compound; symmetry; system; theory; remark; computed band gap [eV]; experimental value
MoCr2C; #63; -0.75% uniaxial deformation along [100]; DFT-PBEsol; -; 0.00; -
copper zinc silicon selenide; #31; at 2 GPa; DFT (r2SCAN); -; 1.05; Cu2ZnSiSe4 (wurtz-stannite, Pmn21) at ambient pressure: band gap 2.2 eV (300 K, indirect)
half-Heusler HfPtPb; F-43m; -; hybrid DFT (HSE06); -; 1.05; -
nickel nitride; #182; -0.5% uniaxial deformation along [1-100]; hybrid DFT (HSE06); -; 0.00; -
Ga4NP2Sb; #156; -; DFT-PBEsol; -; 0.00; -
Nb4W5; #139; -; HSE03; -; 0.00; -
BaZrPd2Sb2; #164; (0001)-plane biaxial strain: -3%; hybrid DFT (HSE06); -; 0.00; -
Pb3GeS4; Pmn21; -; hybrid DFT (HSE06); -; 1.67; -
In6AlAs6P; #160; -; hybrid DFT (HSE06); -; 0.75; -
Ta2B; I4/mcm; +3% uniaxial strain along [100]; r2SCAN-L; -; 0.00; unstrained Ta2B (C16 (Al2Cu type), I4/mcm): band gap 0 eV (a metal, no gap)
HfAgSiAs; #129; -; DFT (r2SCAN); -; 0.00; -
TiNb2Ga3; #65; at the lattice parameters of TiV2Ga3; hybrid DFT (HSE06); -; 0.00; -
Au; Fm-3m; -0.75% biaxial strain in the (111) plane; rSCAN; -; 0.00; unstrained Au (Fm-3m): band gap 0 eV (a metal, no gap)
In3AlP2Sb2; #5; -; DFT (LDA); -; 0.00; -
KAgC2N2; R-3m; -3% uniaxial strain along [1-100]; AM05; -; 3.48; -
Mg8SeTe7; #25; +1.5% uniaxial deformation along [010]; hybrid DFT (HSE06); -; 3.01; -
AlB2-type TaB2; P6/mmm; -1.5% uniaxial strain along [0001], other dimensions held; DFT (LDA); -; 0.00; unstrained TaB2 (P6/mmm): band gap 0 eV (metallic, no gap)
Nb2WTiO8; #65; -; optB86b-vdW; -; 0.00; -
C16H28N2O2Hg; C2; -; RS-DDH; doubtful: the k-mesh, or the interpolation on it, may be too coarse; 6.36; -
RuAuCd2In2; #123; -; hybrid DFT (HSE06); -; 0.00; -
BaCrS2O8; #148; -; DFT (r2SCAN); -; 0.00; -
Bi2STeH2; #164; -; hybrid DFT (HSE06); -; 0.00; -
nickel monosilicide; #59; sheared by +3.38% between the [001] and [010] axes; r2SCAN+rVV10; -; 0.00; unstrained NiSi (Pnma): band gap 0 eV (a metal, no gap)
Zr3SnN; #63; at the lattice parameters of Ti3SnN; HISS; -; 0.00; -
Pd6CuAl2; #69; -; hybrid DFT (HSE06); -; 0.00; -
potassium sodium niobate; #8; -; revPBE0; -; 3.98; -
Ba2ZrPbO6; #12; -; hybrid DFT (HSE06); -; 3.68; -
VNi3Se4; #111; -; DFT (r2SCAN); -; 0.00; -
HfVMoGa4; #119; -; DFT (LDA); -; 0.00; -
lithium hexafluoroplumbate; #150; -; hybrid DFT (HSE06); -; 5.49; -
MgCuZn4O6; #143; -; DFT-PBEsol; -; 0.00; -
1T-hafnium ditelluride; #164; sheared by +2.25% between the [1-100] and [11-20] axes; vdW-DF3-opt2; -; 0.00; -